DFT results

Crystal & Space group & Case & Theory & Bulk modulus [GPa] & observed \\
\hline
Mn2FeSn & F-43m & - & PET-OMat-S (machine-learned potential) & 115 & - \\
BaGeMg & Pnma & - & DFT (PBEsol) & 36 & - \\
Ba₂Ni₃ & P3̄m1 & - & HSE06 hybrid DFT & 29 & - \\
α-MgO₄S & - & at 7.5 GPa & DFT-LDA & 120 & MgO4S (Cmcm): bulk modulus 64.11 GPa (neutron powder diffraction to 6.4 GPa at room temperature) \\